Computed values

| Crystal | Space group | System | expt. | Method | Remark | Result |
|---|---|---|---|---|---|---|
| RuNi<sub>3</sub>GeSi<sub>3</sub> | Pm | - | - | r2SCAN | doubtful: it includes the strain energy of another functional's geometry | ΔH<sub>f</sub> -0.4 eV/atom |
| Si<sub>5</sub>C<sub>4</sub>Ge | P3m1 | - | - | PBEsol | - | lattice parameter a 3.042 Å; cell length c 15.40 Å; mass per unit volume 3.513 g/cm^3; mean NN distance 1.935 Å; distance from carbon to the closest atom in its first coordination shell 1.868 Å; longest C bond length in the first coordination shell 1.896 Å |
| Cs<sub>3</sub>NbO<sub>8</sub> | I-42m | - | highest zone-centre phonon = 835 cm⁻¹ (powder, room-temperature Raman) | MACE-MPA-0 (machine-learned potential) | without LO-TO splitting | highest-frequency Γ mode without LO–TO splitting 818 cm^-1 |
| SnPb<sub>3</sub>SSe<sub>2</sub>Te | Pmmm | - | - | PET-OMat-S (machine-learned potential) | - | mean atomic volume 30 A^3/atom |
| GaAl<sub>2</sub>BN<sub>4</sub> | Pm | - | - | PBE | - | conduction-band effective mass 0.34 m_e |
| MgGeSi<sub>2</sub>O<sub>7</sub> | C2 | - | - | PBE | - | calculated E<sub>g</sub>^dir 3.860 eV |
| FeCoPtNi | Pmmm | +1.5% uniaxial strain along [010], other dimensions held | - | PBEsol | - | mean density of states in a window of roughly ±0.2 eV centred on E<sub>F</sub> 0.738 states/eV per atom; spin polarization P close to the Fermi level -45.19 %; largest on-site spin moment 2.853 Bohr magnetons; E<sub>strain</sub> 2.376 meV atom⁻¹; tension-positive uniaxial stress 4.676 GPa |
| TaV2MoCN3 | P3m1 | - | - | LDA (VWN) | - | calculated electronic band gap 0.0 eV |
| cobalt aluminide | Cm | +2% biaxial strain in (010), no Poisson relaxation | - | PBEsol | doubtful | E<sub>strain</sub> 11.13 meV atom⁻¹ |
| GaAlN2 | P3m1 | +3% biaxial strain in the (0001) plane, other dimensions held | - | vdW-DF2 | - | reciprocal of the direction-averaged inverse hole effective mass 0.595 m_e |
| WTiC | R3m | at the lattice parameters of ZrTiC | - | PBE | - | (ρλ)_ab 20.78 10⁻¹⁶ Ω m²; ρ<sub>0λ</sub> along c 14.22 10⁻¹⁶ Ω m² |
| h-barium titanate | - | -2% [1-100] uniaxial strain | unstrained BaTiO3 (perovskite, P4mm): band gap = 3.3 eV (approximate) | PBE | - | calculated electronic band gap 1.9 eV |
| tin(IV) fluoride | I4/mmm | +1.6% biaxial strain in (001), no Poisson relaxation | - | rev-vdW-DF2 | doubtful | reciprocal of the direction-averaged inverse hole effective mass 3.348 m_e |
| willemite-II silicon nitride | I-43d | - | Si3N4 (P63/m): Young's modulus = 317 GPa (ceramic, hot-pressed with MgO additive); Si3N4 (phase not stated): shear modulus = 123 GPa | PBEsol+D3 | - | G<sub>H</sub> 145.6 GPa; E<sub>Hill</sub> 366.3 GPa; elastic constant C<sub>11</sub> 363.0 GPa; elastic constant C<sub>12</sub> 196.9 GPa; elastic constant C<sub>44</sub> 211.9 GPa |
| CaCl2-type CaBr2 | Pnnm | - | a = 6.584, b = 6.871, c = 4.342 Å (diffraction, on the paper's own axes), density = 3.38 g/cm³ (298 K) | PBEsol | - | lattice parameter a 6.505 Å; b-axis lattice constant 6.851 Å; cell length c 4.301 Å; mass per unit volume 3.463 g/cm^3; mean NN distance 2.870 Å; distance from calcium to the closest atom in its first coordination shell 2.870 Å |
| molybdenum disulfide | - | ultrathin sheet, in-plane ε<sub>xx</sub> = ε<sub>yy</sub> = -1.2% | - | PBEsol | without LO-TO splitting | highest-frequency Γ mode without LO–TO splitting 477 cm^-1 |
| molybdenum borocarbide | I-4m2 | under biaxial strain of -1% in the (001) plane | unstrained Mo2BC (Cmcm): density = 8.74 g/cm³ (from unit cell) | PBEsol | - | lattice parameter a 3.069 Å; cell length c 16.64 Å; mass per unit volume 9.103 g/cm^3; mean NN distance 2.058 Å; distance from molybdenum to the closest atom in its first coordination shell 2.265 Å; longest Mo bond length in the first coordination shell 2.466 Å |
| NbMoCSi | P3m1 | on the lattice of WMoCSi | - | PBEsol | - | (ρλ)_ab 11.24 10⁻¹⁶ Ω m²; ρ<sub>0λ</sub> along c 9.904 10⁻¹⁶ Ω m² |
| Sr2SmIn | Fm-3m | - | - | PBE | - | calculated electronic band gap 0.0 eV |
| MoTaAs<sub>3</sub> | C2/m | -0.5% [100] uniaxial strain | - | PW91 | - | mean density of states in a window of roughly ±0.2 eV centred on E<sub>F</sub> 0.420 states/eV per atom |
| CsPbClBr<sub>2</sub> | P4/mmm | -4.5% [100] uniaxial strain | - | PBE+D3(BJ) | - | mean atomic volume 38 A^3/atom |
| gallium antimonide | Pm-3m | - | - | r2SCAN | - | mean atomic volume 23 A^3/atom |
| PtGe2Te3 | Immm | - | - | PET-OMat-S (machine-learned potential) | - | mean atomic volume 25 A^3/atom |
| Ga<sub>4</sub>PAs<sub>2</sub>Sb | P3m1 | - | - | r2SCAN | - | B<sub>0</sub> 68 GPa |
| Zr<sub>2</sub>VRu<sub>3</sub>Si<sub>3</sub> | Amm2 | under biaxial strain of -1% in the (001) plane | - | PBEsol | - | magnetic moment per atom 0.1 Bohr magnetons per atom |
| LaAgO<sub>2</sub> | P-6m2 | under biaxial strain of -3% in the (0001) plane | - | PBEsol+D3 | - | calculated electronic band gap 0.0 eV |
| zinc silicon nitride | P3m1 | at p = 1.5 GPa | - | AM05 | - | mean atomic volume 10 A^3/atom |
| WAs | I4<sub>1</sub>md | - | - | MACE-MPA-0 (machine-learned potential) | - | ΔH<sub>f</sub> 0.2 eV/atom |
| KNaCo<sub>4</sub>Se<sub>4</sub> | C2/m | - | - | r2SCAN | - | mean density of states in a window of roughly ±0.2 eV centred on E<sub>F</sub> 0.450 states/eV per atom; spin polarization P close to the Fermi level 3.00 %; largest on-site spin moment 1.944 Bohr magnetons |
| WPt<sub>2</sub>Si<sub>3</sub> | Pmc2<sub>1</sub> | - | - | PET-OMat-S (machine-learned potential) | without LO-TO splitting | highest-frequency Γ mode without LO–TO splitting 410 cm^-1 |
| ZrTiWSi<sub>6</sub> | P2 | - | - | PET-OMAD-S (machine-learned potential) | - | mean atomic volume 14 A^3/atom |
| GeSi<sub>3</sub> | Fmm2 | - | - | PBEsol | - | longest Ge bond length in the first coordination shell 2.434 Å |